GGA-PBEsol gives YMn2GeC (100) (space group Cmcm) (3.7 Å film) an average DOS within approximately ±0.2 eV of the Fermi level of 0.900 states/eV per atom, a degree of spin polarisation around EF of 0.72 % and a highest spin moment of any atom of 1.457 μB.
HSE06@PBE predicts that the (11-20) surface of wurtzite AlN (space group P63mc) (6.3 Å film) has a valence band maximum below the vacuum level of 6.76 eV. Experiment gives AlN (P63mc) an ionisation energy of 9.5 eV (air-exposed epitaxial film, unchanged after sputter and anneal, synchrotron ARUPS).
GGA-PBEsol gives the (10-10) facet of silver rhodium oxide (AgRhO2) (space group P63/mmc) (5.3 Å film) an electron affinity of 4.61 eV.
GGA-PBEsol predicts that the (110) facet of ScPdZnAl intermetallic (space group F-43m) (9.0 Å film) (remark: doubtful: it includes the strain energy of another functional's geometry) has a surface formation energy of 1.44 J/m².
GGA-PBE gives SiO2 (space group P6222) an E_form of -2.80 eV per atom. Measurements on SiO2 (P3221) find a formation enthalpy of -910.6 kJ/mol (298.15 K, CODATA key value).
GGA-PBEsol predicts that SnGe4Se2Te3 (010) (space group Cm) (8.2 Å film) has an electron affinity of 4.13 eV.
GGA-PBEsol predicts that a W atom occupying a Ta lattice site in tantalum oxide (Ta2O5) (space group Pbam) (1 in 8) has an energy of substitution of 3.39 eV.
MACE-MPA-0 (machine-learned potential) gives zinc-blende SnC (110) (7.1 Å film, hydrogen-capped) an E_surf with the bulk solid and H2 molecules as reference states of -0.619 J/m².
r²SCAN gives a neutral In monovacancy in indium aluminum nitride (InAlN2) (space group I-42d) (32-atom cell) a net spin magnetization integrated over the cell of 1 μB and a highest spin moment of any atom of 0.182 μB.
PET-OMat-S (machine-learned potential) predicts that a neutral Al vacancy in RuAl2 (space group Fddd) (24-atom cell, Al-rich) has a ΔEf of 2.19 eV.
rev-vdW-DF2 predicts that a sheet of orthorhombic GeS (space group Pnma) (2 layers) has a directional harmonic mean hole mass ⟨1/mh*⟩⁻¹ of 1.380 m0.
GGA-PBEsol gives NaTl-type LiCd (111) (space group Fd-3m) (11.5 Å film) a vacuum work function of 3.85 eV.
DFT-LDA predicts that a two-dimensional crystal of WSSe (space group R3m) (1 layer) (remark: doubtful) has an effective mass of electrons of 0.64 m0.
r²SCAN gives an O atom occupying a N lattice site (site 2 of 3) in hafnium zirconium nitride (Hf3Zr2N5) (space group C2/m) (1 in 15) an average DOS within approximately ±0.4 eV of the Fermi level of 0.307 states/eV per atom.
GGA-PBEsol predicts that the (11-20) surface of BaCaF4 (space group R-3m) (10.3 Å film) has a surface formation energy of 0.37 J/m².
r²SCAN predicts that SnGeTeSe (space group Cm) has a crystal density of 5.824 g/cm³, a mean NN distance of 2.753 Å, a lattice parameter a of 14.21 Å, a cell length b of 4.204 Å, a cell length c of 7.791 Å and an interaxial angle β in the conventional cell of 102.7 deg.
GGA-PBEsol gives Sb4Se3Te3 (space group P-1) a lattice parameter a of 4.147 Å, a cell length b of 7.188 Å, a cell length c of 9.963 Å, a crystal density of 6.369 g/cm³, a mean NN distance of 2.885 Å and a separation of the closest pair of atoms of 2.790 Å.
GGA-PBE predicts that Ba4HfZrSn2O12 (space group I4/mmm) (remark: doubtful) has a directional harmonic mean hole mass ⟨1/mh*⟩⁻¹ of 1.265 m0.
GGA-PBEsol predicts that a Zn atom occupying a Cd lattice site in cadmium aluminum sulfide (CdAl2S4) (space group I41/amd) (1 in 4) has a lattice parameter a of 7.201 Å, a cell length c of 10.19 Å, an average bond length at the dopant site (4 nearest neighbors) of 2.346 Å and a volumetric strain based on volume per atom of -1.970 %.
r2SCAN+rVV10 gives IrCoGeSi (100) (space group P21) (13.8 Å film) a vacuum work function of 4.66 eV.
PET-OMat-S (machine-learned potential) predicts that a neutral Si monovacancy (next to 4 Si) in tin silicide (SnSi3) (space group P-4m2) (32-atom cell, Si-rich) has a ΔEf of 2.77 eV.
GGA-PBEsol gives Mn2Co2AlIn3 intermetallic (space group Fmmm) an average DOS within approximately ±0.4 eV of the Fermi level of 1.010 states/eV per atom, a degree of spin polarisation around EF of -42.24 % and a highest spin moment of any atom of 3.095 μB.
GGA-PBE predicts that a sheet of BiPTa2O4S4 (space group Cm) (1 layer) (remark: doubtful) has an electron affinity of 3.95 eV.
WC predicts that a neutral Mg monovacancy (site 1 of 2) in magnesium zinc oxide (Mg3ZnO4) (space group R-3m) (32-atom cell) (remark: doubtful: the moment doesn't fit the electron count, so bands are partly filled on this k-mesh) has a computed widest gap in the density of states around EF of 3.452 eV and a computed occupied-unoccupied gap of 0.000 eV.
GGA-PBE predicts that B2 YCu (110) (12.1 Å film) has a vacuum work function of 3.25 eV.
DFT-LDA predicts that α-MoSi2 has a DOS at the Fermi level of 0.084 states/eV per atom.
DFT-LDA gives BaSrTiSnO6 (space group F-43m) a K0 of 182 GPa.
MACE-MPA-0+D3(BJ) (machine-learned potential) gives magnesium zinc aluminum oxide (MgZnAl4O8) (space group F-43m) a polycrystalline transverse sound velocity of 5.007 km s⁻¹ and a Debye temperature from elastic constants of 783.5 K.
GGA-PBEsol predicts that MnFe2Ni9 intermetallic (space group P-3m1) has a total magnetic moment per atom of 1.20 μB/atom.
SevenNet-0+D3(BJ) (machine-learned potential) predicts that a neutral Na monovacancy (next to 3 Cl and 3 I) in Na3Cl2I (space group P-3m1) (24-atom cell, from the pure elements) has a ΔEf of 3.06 eV.
DFT-LDA gives a Cd atom occupying an Al lattice site (site 2 of 2) in aluminum zirconium carbide (Al4Zr2C5) (space group R-3m) (25% Cd) an average DOS within approximately ±0.4 eV of the Fermi level of 0.318 states/eV per atom.
r²SCAN gives the (110) facet of V2MnFe intermetallic (space group P4/mmm) (6.0 Å film) (remark: doubtful) a total magnetic moment per atom of 0.21 μB/atom.